DFT results

Compound & Symmetry & Case & Theory & Remark & Computed band gap [eV] & experiment \\
\hline
TiO₂ & P4₂/nmc & on the lattice of HfO2 & GW (G0W0 from PBE) & - & 2.91 & unstrained TiO2 (anatase, I41/amd): band gap 3.2 eV \\
TiSTe & P3m1 & - & HSE06 hybrid DFT & - & 0.00 & - \\
Fe3In2 & R-3m & - & vdW-DF-C09 & - & 0.00 & - \\
InGaSe₃ & P6₃/mmc & - & PBE+rVV10L & - & 0.00 & - \\
In₂GaAlO₆ & R3 & +1.5% biaxial strain in the (10-10) plane & HSE03 & - & 3.37 & - \\
CuGaW₂O₈ & P2 & -4.5% biaxial strain in the (001) plane, other dimensions held & DFT (PBE) & - & 0.61 & - \\
ordered ZnS₀.₅Se₀.₅ & P3m1 & +3% uniaxial strain along [11-20], other dimensions held & DFT (PBEsol) & - & 1.24 & - \\
CaCu5-type SrCu₅ & - & +4.5% biaxial strain in the (0001) plane & r2SCAN meta-GGA & - & 0.00 & - \\
ZrCl₄ & P2/c & -1.5% uniaxial strain along [010] & r2SCAN meta-GGA & - & 3.98 & - \\
spinel Y₂CdSe₄ & - & - & HSE06 hybrid DFT & - & 1.52 & - \\
ordered Ga₀.₅In₁.₅O₃ & R3 & - & SCAN & - & 2.12 & - \\
Ti₂TaPd₃Ge₃ & Amm2 & +3% biaxial strain in the (100) plane & DFT-LDA & - & 0.00 & - \\
WMo₃SeTe₇ & Pm & +1% uniaxial strain along [100], other dimensions held & PBE+D3(BJ) & - & 0.00 & - \\
LiMnS₂ & R3̄m & -2.25% biaxial strain in the (10-10) plane & DFT (PBE) & not the ground state & 0.00 & - \\
MoZrC₂ & P6₃mc & at 6 GPa & r2SCAN meta-GGA & - & 0.00 & - \\
CdHgMg₂Se₄ & Pmm2 & - & HSE06@PBE & - & 1.76 & - \\
Ag₂CO₃ & P1̄ & on the lattice of Na2CO3 & revPBE+D3 & - & 0.78 & unstrained Ag2CO3 (monoclinic, P21/m): band gap 2.5 eV \\
Pb₂ZrTiO₆ & P4/mmm & at 12 GPa & DFT (PBE) & - & 1.65 & - \\
ordered InTe₀.₅S₀.₅ & Ima2 & at 3 GPa & DFT (PBEsol) & - & 0.00 & - \\
Ga2AlP2Sb & P3m1 & on the lattice of Ga2AlAs2Sb & DFT (PBE) & - & 0.00 & - \\
GeSc₂Se₂Te₂ & - & nanosheet & DFT (PBEsol) & - & 0.00 & - \\
PtHg₃Se₃Te & P4/mmm & on the lattice of PtPb3Se3Te & RPBE & - & 0.00 & - \\
CaCN2 & R-3m & +1.2% uniaxial strain along [11-20] & SCAN & - & 3.83 & - \\
CsGaOS & Pmm2 & - & WC & - & 0.00 & - \\